[HSE06+D3] Ag (space group Fm-3m): Debye temperature = 246 K [measured: Debye temperature = 225 K (compiled low-temperature limit)]